We ran GGA-PBE on the ordered Ge₀.₂₅Si₀.₇₅(110) surface [Cmcm] (19.0-Å-thick slab passivated with hydrogen) and found that its electron affinity (EA) is 3.86 eV.
We ran HSE06@PBE on a nanosheet of alpha-HfNBr (3 layers thick) and found that its electron affinity (EA) is 3.45 eV.
We ran WC on the (11-20) surface of GaAlAs2 [P3m1] (10.0 Å film) and found that its electron affinity (EA) is 3.88 eV.
We ran PBE0@PBE on the half-Heusler LiZnP(110) surface (t_film = 18.3 Å) and found that its electron affinity (EA) is 2.40 eV.
When the half-Heusler TiPtGe(110) surface (t_film = 8.4 Å) is calculated with optB88-vdW, the electron affinity (EA) is 4.46 eV.
When the (100) surface of In3P2Sb [I-4m2] (6.5 Å film) is calculated with GGA-PBEsol, the electron affinity (EA) is 4.66 eV.
We ran GGA-PBEsol on the (100) surface of α-cristobalite SiO2 [P41212] (7.5 Å film) and found that its electron affinity (EA) is 2.37 eV. As measured, SiO2 (amorphous) has an electron affinity of 0.9 eV (298 K).
When a nanosheet of ScSbSeTe₂ is calculated with r²SCAN (remark: doubtful), the electron affinity (EA) is 4.11 eV.
We ran GGA-PBE on a nanosheet of Bi₂Sb₂SeSTe₄ (remark: doubtful) and found that its electron affinity (EA) is 4.94 eV.
We ran optB88-vdW on the (10-10) surface of wurtzite GaAs [P63mc] (10.4 Å film) and found that its electron affinity (EA) is 4.13 eV. Experimentally, GaAs (F-43m) has an electron affinity of 4.07 eV (p-type).
We ran HSE06@PBE on the In₂GaAl₂P₅(010) surface [Cm] (t_film = 6.0 Å) and found that its electron affinity (EA) is 4.59 eV.
We ran RPBE on a nanosheet of alpha-GeSe (2 layers thick) and found that its electron affinity (EA) is 3.37 eV. In the lab, GeSe (Pnma) shows an electron affinity of 4.27 eV (ionisation energy less the band gap).
When the Al₃P₂As(112̄0) surface [P3m1] (t_film = 9.9 Å) is calculated with HSE06, the electron affinity (EA) is 4.43 eV.
When the Ta₂O₅(010) surface [Cmmm] (t_film = 19.5 Å) is calculated with HSE06@PBE, the electron affinity (EA) is 4.03 eV. When Ta2O5 (phase not stated) is measured, the electron affinity is 3.3 eV.
When the Ga₂AlAs₃(010) surface [Imm2] (t_film = 12.2 Å) is calculated with GGA-PBE, the electron affinity (EA) is 4.10 eV.
We ran r²SCAN on the Nb₂O₅(010) surface [Pmmn] (t_film = 6.4 Å) and found that its electron affinity (EA) is 3.74 eV. Experiment gives Nb2O5 (phase not stated) an electron affinity of 4.33 eV.
We ran PBE+D3(BJ) on a nanosheet of NbOBrI [C2] (1L) and found that its electron affinity (EA) is 4.48 eV.
When a nanosheet of CdI2-type HfSe₂ (2 layers thick) is calculated with GGA-PBE, the electron affinity (EA) is 5.03 eV.
We ran MS2 on the (110) surface of zinc-blende SiGe [F-43m] (17.7 Å film, hydrogen-capped) and found that its electron affinity (EA) is 3.53 eV.
When the Si₂CGe(112̄0) surface [P3m1] (t_film = 3.5 Å) is calculated with optB88-vdW, the electron affinity (EA) is 4.68 eV.
When the AlNO₄(100) surface [I4̄] (t_film = 9.2 Å) is calculated with PBE+D3, the electron affinity (EA) is 4.58 eV.
We ran PBE+D3 on a nanosheet of CaCdI₄ [P2/m] (2 layers thick) and found that its electron affinity (EA) is 3.88 eV.
We ran GGA-PBEsol on the (11-20) surface of CaCuP [P63/mmc] (8.0 Å film) and found that its electron affinity (EA) is 2.91 eV.
When the (100) surface of beta-Ga2O3 [C2/m] (6.0 Å film) is calculated with LDA, the electron affinity (EA) is 5.24 eV. As measured, it has an electron affinity of 4 eV (single crystal, (100) face, photoemission spectroscopy).